Computed values

intermetallic ScHfCuGa in F-43m, #216 / r2SCAN / V/N 17.6 A^3/atom
intermetallic Co3Ni2 in R-3m, #166 / PBEsol / V/N 10.4 A^3/atom
CuCd2GaTe3S in Cm / r2SCAN / V/N 28.6 A^3/atom
zirconium ditelluride in C2/m, #12 / MACE-MPA-0 (machine-learned potential) / V/N 26.6 A^3/atom
Al6NP3As2 in Pm / PBEsol / V/N 19.2 A^3/atom
K2TiBrCl5 in I4mm, #107 / r2SCAN / V/N 27.1 A^3/atom
palladium iron telluride (PdFeTe2) in P-3m1, #164 / PET-OMat-S (machine-learned potential) / V/N 19.6 A^3/atom
intermetallic ZnAg4 in Immm, #71 / PBEsol / V/N 16.1 A^3/atom
Cd6S5O in R3, #146 / MACE-MPA-0 (machine-learned potential) / V/N 24.4 A^3/atom
copper gallium telluride (CuGa2Te4) in P-42m, #111 / PBEsol / V/N 28.3 A^3/atom
intermetallic SrLa4Pt4 in I4/m, #87 / r2SCAN / V/N 30.8 A^3/atom
ordered In0.4Al0.6Sb in Imm2, #44 / PBEsol / V/N 31.2 A^3/atom
CsRbCdNiF6 in F-43m, #216 / MACE-MPA-0 (machine-learned potential) (remark: not the ground state) / V/N 16.7 A^3/atom
Sr2AuN in P21/m / r2SCAN / V/N 23.5 A^3/atom [experiment: Sr2AuN (Cmcm): volume 23.61 Å³/atom (diffraction)]
ordered Cd0.5Hg0.5S0.5Se0.5 in Cm, #8 / PBEsol / V/N 26.9 A^3/atom
zirconium trisulfide in P21/m, #11 / CHGNet 0.3.0+D3(BJ) (machine-learned potential) / V/N 20.0 A^3/atom